Calculated properties

According to MACE-MPA-0 (machine-learned potential), CuInSSe (space group I2_12_12_1) has a volume of 23.6 Å³/atom. According to MACE-MPA-0 (machine-learned potential), C2N3Nb2Ti3 (space group Imm2) has a formation energy of -1.20 eV/atom. At the PBE level, AuNiW (space group P6_3/mmc) shows a lattice constant a of 4.372 Å and a lattice constant c of 5.245 Å. According to LDA, O2SnZn (space group P4mm) (at p = 6 GPa) (remark: doubtful: it relaxed to a cell whose proportions differ from the given one's by over 8%) has a hole mass (harmonic mean over directions) of 0.331 m_e. According to PET-OMat-S (machine-learned potential), CoNi2Pt (space group R-3m) has a shear modulus (Hill average) of 97.51 GPa, a Young's modulus (Hill average) of 253.6 GPa, an elastic constant C11 of 382.9 GPa, an elastic constant C12 of 151.7 GPa, an elastic constant C13 of 119.5 GPa and an elastic constant C33 of 359.8 GPa. According to rev-vdW-DF2, MoSSe7W3 (space group P3m1) (+1% (0001) biaxial strain) has a mean electron effective mass of 0.48 m_e. At the PBE level, rock-salt calcium telluride shows a volume of 32.8 Å³/atom. In the lab, it shows a volume of 31.93 Å³/atom (diffraction). According to MACE-MPA-0 (machine-learned potential), AlBiO6Ti2 (space group P4/mmm) has a formation energy of -2.14 eV/atom.